{"compound": "MoTiC", "space_group": "I-4m2", "method": "r2SCAN", "elastic constant C33 [GPa]": 258.1, "elastic constant C44 [GPa]": 91.03, "Drude plasma energy (mean over directions) [eV]": 3.074, "Drude plasma energy (in the basal plane) [eV]": 3.050, "Drude plasma energy (along c) [eV]": 3.123, "resistivity times mean free path, ρλ (mean over directions) [10⁻¹⁶ Ω m²]": 16.62}
{"compound": "TlBiS2 (thallium bismuth sulfide)", "space_group": "R-3m", "method": "PBEsol", "elastic constant C33 [GPa]": 63.73, "elastic constant C44 [GPa]": 32.06, "Poisson's ratio (Hill average)": 0.279, "longitudinal speed of sound in a polycrystal [km/s]": 3.263, "transverse speed of sound in a polycrystal [km/s]": 1.807, "elastic Debye temperature [K]": 202.0}
{"compound": "MoWTaP3", "space_group": "P-6", "method": "PBEsol", "elastic constant C33 [GPa]": 489.9, "elastic constant C44 [GPa]": 202.8, "Drude plasma energy (mean over directions) [eV]": 3.692, "Drude plasma energy (in the basal plane) [eV]": 3.493, "Drude plasma energy (along c) [eV]": 4.062, "resistivity times mean free path, ρλ (mean over directions) [10⁻¹⁶ Ω m²]": 19.00}
{"compound": "Ga2AlBN4", "space_group": "P-42m", "system": "+0.75% biaxial strain in the (001) plane", "method": "PBEsol", "elastic constant C33 [GPa]": 316.1, "elastic constant C44 [GPa]": 185.9, "energy relative to the unstrained cell [meV/atom]": 1.009, "mean in-plane stress, positive in tension [GPa]": 2.567, "Poisson's ratio (Hill average)": 0.239, "longitudinal speed of sound in a polycrystal [km/s]": 8.984}
{"compound": "Ti3W5", "space_group": "R32", "method": "PBEsol", "elastic constant C33 [GPa]": 274.8, "elastic constant C44 [GPa]": 66.35, "Poisson's ratio (Hill average)": 0.403, "longitudinal speed of sound in a polycrystal [km/s]": 4.611, "transverse speed of sound in a polycrystal [km/s]": 1.858, "elastic Debye temperature [K]": 249.4}
{"compound": "YKS2", "space_group": "R-3m", "method": "PBEsol", "elastic constant C33 [GPa]": 77.48, "elastic constant C44 [GPa]": 28.72, "Poisson's ratio (Hill average)": 0.237, "longitudinal speed of sound in a polycrystal [km/s]": 5.232, "transverse speed of sound in a polycrystal [km/s]": 3.073, "elastic Debye temperature [K]": 346.6}
{"compound": "ScKO2", "space_group": "R-3m", "method": "LDA", "elastic constant C33 [GPa]": 227.8, "elastic constant C44 [GPa]": 55.97, "Poisson's ratio (Hill average)": 0.242, "longitudinal speed of sound in a polycrystal [km/s]": 7.656, "transverse speed of sound in a polycrystal [km/s]": 4.468, "elastic Debye temperature [K]": 629.2}
{"compound": "MgCN2", "space_group": "R-3m", "method": "PBEsol", "elastic constant C33 [GPa]": 387.1, "elastic constant C44 [GPa]": 2.72, "Poisson's ratio (Hill average)": 0.387}
{"compound": "geikielite (magnesium titanate)", "space_group": "R-3", "method": "PBEsol", "elastic constant C33 [GPa]": 270.7, "elastic constant C44 [GPa]": 82.36, "Poisson's ratio (Hill average)": 0.281, "longitudinal speed of sound in a polycrystal [km/s]": 8.687, "transverse speed of sound in a polycrystal [km/s]": 4.795, "elastic Debye temperature [K]": 733.5, "lab value": "longitudinal speed of sound 8.38 km/s (ilmenite structure, polycrystal), transverse speed of sound 4.49 km/s (ilmenite structure, polycrystal), Debye temperature 687 K (from elastic constants, from the density and sound velocities measured by Liebermann)"}
{"compound": "TlRbO2", "space_group": "R-3m", "method": "PBEsol", "elastic constant C33 [GPa]": 133.4, "elastic constant C44 [GPa]": 29.50, "Poisson's ratio (Hill average)": 0.337, "longitudinal speed of sound in a polycrystal [km/s]": 3.865, "transverse speed of sound in a polycrystal [km/s]": 1.918, "elastic Debye temperature [K]": 251.2}
{"compound": "HgPbO2", "space_group": "R-3m", "method": "PBEsol", "elastic constant C33 [GPa]": 191.6, "elastic constant C44 [GPa]": 4.02, "Poisson's ratio (Hill average)": 0.416}
{"compound": "2H-silicon", "system": "(0001) biaxial strain, ε = +1%", "method": "PBEsol", "elastic constant C33 [GPa]": 205.1, "elastic constant C44 [GPa]": 47.30, "energy relative to the unstrained cell [meV/atom]": 2.770, "mean in-plane stress, positive in tension [GPa]": 2.190, "Poisson's ratio (Hill average)": 0.220, "longitudinal speed of sound in a polycrystal [km/s]": 8.547, "lab value": "unstrained Si (Fd-3m): longitudinal speed of sound 8.929 km/s (298 K, quasi-isotropic); unstrained Si (diamond cubic, Fd-3m): Poisson's ratio 0.28 (300 K, (100) orientation)"}
{"compound": "PdRuHfSi2", "space_group": "I-4m2", "method": "PBEsol", "elastic constant C33 [GPa]": 349.0, "elastic constant C44 [GPa]": 72.81, "Poisson's ratio (Hill average)": 0.311, "longitudinal speed of sound in a polycrystal [km/s]": 5.716, "transverse speed of sound in a polycrystal [km/s]": 2.991, "elastic Debye temperature [K]": 403.1}
{"compound": "rhombohedral germanium telluride", "system": "(0001) biaxial strain, ε = +1.6%", "method": "PBEsol", "elastic constant C33 [GPa]": 55.35, "elastic constant C44 [GPa]": 19.10, "energy relative to the unstrained cell [meV/atom]": 4.051, "mean in-plane stress, positive in tension [GPa]": 1.539, "Poisson's ratio (Hill average)": 0.265, "longitudinal speed of sound in a polycrystal [km/s]": 3.397, "lab value": "unstrained GeTe (R3m): longitudinal speed of sound 3437 m/s; unstrained GeTe (rhombohedral, R3m): Poisson's ratio 0.25 (ceramic, 300 K, derived from ultrasonic sound velocities)"}
{"compound": "Ni3Mg2B", "space_group": "R-3m", "method": "PBEsol", "elastic constant C33 [GPa]": 286.3, "elastic constant C44 [GPa]": 64.14, "Drude plasma energy (mean over directions) [eV]": 3.982, "Drude plasma energy (in the basal plane) [eV]": 3.004, "Drude plasma energy (along c) [eV]": 5.434, "resistivity times mean free path, ρλ (mean over directions) [10⁻¹⁶ Ω m²]": 12.79}
{"compound": "tetragonal zirconium dihydride", "method": "PBEsol", "elastic constant C33 [GPa]": 158.7, "elastic constant C44 [GPa]": 39.82, "Poisson's ratio (Hill average)": 0.380, "longitudinal speed of sound in a polycrystal [km/s]": 5.737, "transverse speed of sound in a polycrystal [km/s]": 2.528, "elastic Debye temperature [K]": 409.7}
{"compound": "TiMgS3", "space_group": "R-3", "method": "PBEsol", "elastic constant C33 [GPa]": 122.0, "elastic constant C44 [GPa]": 32.54, "Poisson's ratio (Hill average)": 0.309, "longitudinal speed of sound in a polycrystal [km/s]": 6.467, "transverse speed of sound in a polycrystal [km/s]": 3.397, "elastic Debye temperature [K]": 426.1}
{"compound": "InBN2", "space_group": "P-4m2", "system": "(001) biaxial strain, ε = -1%", "method": "PBEsol", "elastic constant C33 [GPa]": 454.5, "elastic constant C44 [GPa]": 119.3, "energy relative to the unstrained cell [meV/atom]": 2.470, "mean in-plane stress, positive in tension [GPa]": -3.782, "Poisson's ratio (Hill average)": 0.285, "longitudinal speed of sound in a polycrystal [km/s]": 7.680}
{"compound": "AlBN2", "space_group": "P-4m2", "method": "PBEsol", "elastic constant C33 [GPa]": 522.4, "elastic constant C44 [GPa]": 202.9, "Poisson's ratio (Hill average)": 0.224, "Vickers hardness (empirical estimate) [GPa]": 27.56, "longitudinal speed of sound in a polycrystal [km/s]": 12.28, "transverse speed of sound in a polycrystal [km/s]": 7.322}
{"compound": "TaNaN2", "space_group": "R-3m", "method": "PBEsol", "elastic constant C33 [GPa]": 203.0, "elastic constant C44 [GPa]": 54.35, "Poisson's ratio (Hill average)": 0.213, "longitudinal speed of sound in a polycrystal [km/s]": 5.845, "transverse speed of sound in a polycrystal [km/s]": 3.531, "elastic Debye temperature [K]": 511.0}
{"compound": "VRb3O8", "space_group": "I-42m", "method": "PBEsol", "elastic constant C33 [GPa]": 48.36, "elastic constant C44 [GPa]": 11.64, "Poisson's ratio (Hill average)": 0.303, "longitudinal speed of sound in a polycrystal [km/s]": 3.759, "transverse speed of sound in a polycrystal [km/s]": 1.996, "elastic Debye temperature [K]": 265.2}
{"compound": "Al5RhTa2", "space_group": "P4/mmm", "method": "PBEsol", "elastic constant C33 [GPa]": 234.7, "elastic constant C44 [GPa]": 90.10, "Poisson's ratio (Hill average)": 0.279, "longitudinal speed of sound in a polycrystal [km/s]": 5.656, "transverse speed of sound in a polycrystal [km/s]": 3.131, "elastic Debye temperature [K]": 416.6}
{"compound": "Al5CuMoW", "space_group": "P4/mmm", "method": "PBEsol", "elastic constant C33 [GPa]": 318.3, "elastic constant C44 [GPa]": 111.4, "Poisson's ratio (Hill average)": 0.221, "longitudinal speed of sound in a polycrystal [km/s]": 6.658, "transverse speed of sound in a polycrystal [km/s]": 3.983, "elastic Debye temperature [K]": 539.4}
{"compound": "D0c AlPt3", "method": "PBEsol", "elastic constant C33 [GPa]": 333.7, "elastic constant C44 [GPa]": 115.2, "highest zone-centre vibration of the computed cell [cm⁻¹]": 288.8, "Poisson's ratio (Hill average)": 0.342, "longitudinal speed of sound in a polycrystal [km/s]": 4.590, "transverse speed of sound in a polycrystal [km/s]": 2.248}
{"compound": "wurtzite beryllium oxide", "space_group": "P6_3mc", "system": "external pressure of 5 GPa", "method": "PBEsol", "elastic constant C33 [GPa]": 504.9, "elastic constant C44 [GPa]": 140.2, "Poisson's ratio (Hill average)": 0.228, "longitudinal speed of sound in a polycrystal [km/s]": 12.06, "transverse speed of sound in a polycrystal [km/s]": 7.160, "elastic Debye temperature [K]": 1250, "lab value": "BeO (P63mc) at ambient pressure: C44 147.7 GPa (single crystal, 300 K), transverse speed of sound 7.03 km/s (ceramic, Thermalox grade, sample density 2.84 g/cm3), Debye temperature 1173 K (approximate); BeO (bromellite, P63mc) at ambient pressure: C33 494 GPa (298 K); BeO (hexagonal, P63mc) at ambient pressure: Poisson's ratio 0.26 (ceramic, 99.5% pure); BeO (wurtzite, P63mc) at ambient pressure: longitudinal speed of sound 12.157 km/s (298 K, Hill average from single-crystal constants, ultrasonic pulse)"}
{"compound": "hexagonal delafossite YCuO2", "method": "PBEsol", "elastic constant C33 [GPa]": 287.2, "elastic constant C44 [GPa]": 13.37, "Poisson's ratio (Hill average)": 0.374}
{"compound": "LiScGe", "space_group": "P6_3mc", "method": "PBEsol", "elastic constant C33 [GPa]": 121.9, "elastic constant C44 [GPa]": 70.53, "Poisson's ratio (Hill average)": 0.171, "longitudinal speed of sound in a polycrystal [km/s]": 6.130, "transverse speed of sound in a polycrystal [km/s]": 3.863, "elastic Debye temperature [K]": 495.8}
{"compound": "HgBaO2", "space_group": "R-3m", "method": "PBEsol", "elastic constant C33 [GPa]": 140.1, "elastic constant C44 [GPa]": 5.27, "Poisson's ratio (Hill average)": 0.395, "longitudinal speed of sound in a polycrystal [km/s]": 3.235, "transverse speed of sound in a polycrystal [km/s]": 1.347, "elastic Debye temperature [K]": 158.4}
{"compound": "CaCN2 (calcium cyanamide)", "space_group": "R-3m", "method": "PBEsol", "elastic constant C33 [GPa]": 211.1, "elastic constant C44 [GPa]": 6.51, "Poisson's ratio (Hill average)": 0.382}
{"compound": "Hf2TiCN2", "space_group": "P-3m1", "method": "PBEsol", "elastic constant C33 [GPa]": 487.6, "elastic constant C44 [GPa]": 202.6, "Drude plasma energy (mean over directions) [eV]": 5.905, "Drude plasma energy (in the basal plane) [eV]": 6.015, "Drude plasma energy (along c) [eV]": 5.678, "resistivity times mean free path, ρλ (mean over directions) [10⁻¹⁶ Ω m²]": 9.503}
{"compound": "CaMgSi2O6 (calcium magnesium metasilicate)", "space_group": "R-3", "method": "PBEsol", "elastic constant C33 [GPa]": 217.5, "elastic constant C44 [GPa]": 36.19, "Poisson's ratio (Hill average)": 0.256, "longitudinal speed of sound in a polycrystal [km/s]": 8.586, "transverse speed of sound in a polycrystal [km/s]": 4.920, "elastic Debye temperature [K]": 727.2, "lab value": "CaMgSi2O6 (C2/c): Debye temperature 668 K (single crystal, from elastic constants, mean sound speed from measured single-crystal elastic constants); CaMgSi2O6 (diopside, C2/c): Poisson's ratio 0.26, longitudinal speed of sound 8.06 km/s (298 K, Voigt-Reuss-Hill average); CaMgSi2O6 (pyroxene (diopside), C2/c): transverse speed of sound 4.51 km/s"}
{"compound": "Al3Mo2", "space_group": "I4/mmm", "method": "PBEsol", "elastic constant C33 [GPa]": 262.5, "elastic constant C44 [GPa]": 101.1, "Poisson's ratio (Hill average)": 0.313}